Computed values

karrooite (MgTi2O5) (space group Cmcm) by r2SCAN meta-GGA => κ<sub>L</sub> along a at room temperature (BTE, r2SCAN) 10.89 W/mK, κ<sub>ph</sub>(300 K) parallel to b from the Peierls–Boltzmann equation at the r²SCAN level 9.31 W/mK, lattice contribution to the c-axis thermal conductivity at room temperature from Boltzmann transport theory at the r2SCAN level 9.70 W/mK, mean free path above which phonons carry half of the heat at room temperature (Boltzmann transport, r²SCAN) 67.6 nm, direction-averaged phonon thermal conductivity of the isotopically pure crystal at room temperature from the Boltzmann transport equation with r2SCAN 10.01 W/mK, proportion of heat-carrying phonon scattering due to four-phonon interactions in an r2SCAN BTE calculation at room temperature 7.0 %
LiAsO3 (space group C2/c) by r2SCAN meta-GGA => cell volume per atom 11.6 Å³/atom [measured: volume = 11.80 Å³/atom (diffraction)]
YAuAl<sub>2</sub> (space group Cmcm) by r2SCAN meta-GGA => Fermi velocity (RMS average) 6.26 10⁵ m/s, ħω_p,a 3.50 eV, intraband plasma frequency for b-axis polarisation 3.83 eV, unscreened plasma frequency along c 3.65 eV
Y2NiGe6 (space group Amm2) by r²SCAN, for the best-conducting or the mean polarisation (remark: above a zero of ε1 at 0.79 eV that is too damped to count) => lowest plasmon excitation energy (polarization-averaged or polarized along the best-conducting direction) 16.06 eV
Na<sub>2</sub>InAlTe<sub>4</sub> (space group I-4) by G₀W₀@r²SCAN (with r²SCAN's spin-orbit coupling added) => theoretical smallest direct gap from G0W0 with spin-orbit coupling 2.90 eV, lowest direct bandgap relative to the fundamental bandgap (one-shot GW with spin-orbit interaction) 0.00 eV
Tb3Ni4Si4 (space group Immm) by r2SCAN meta-GGA => relative spread of the superconducting gap over the Fermi surface (r2SCAN, with any SOC correction) 57 %, clean-limit London penetration depth (r2SCAN, with any spin-orbit correction) 62 nm, r2SCAN superconducting coherence length in the clean limit, including any spin-orbit correction 179 nm, r2SCAN λ⟨ω²⟩ with spin-orbit correction where applied 248 meV², logarithmic average phonon frequency ω<sub>log</sub> in r2SCAN, including any spin-orbit correction 14.9 meV
HoZnAsO (space group R-3m) by HSE06 hybrid DFT (remark: 4f levels left out) => theoretical direct band gap 1.41 eV
aragonite-type LaBO<sub>3</sub> by r2SCAN meta-GGA => density ρ 5.30 g cm⁻³, decomposition energy (negative if stable) -74 meV per atom, cohesive energy per atom 7.05 eV atom⁻¹ [measured: LaBO3 (high-temperature monoclinic, P21/m): density = 5.06 g/cm³ (directly measured density)]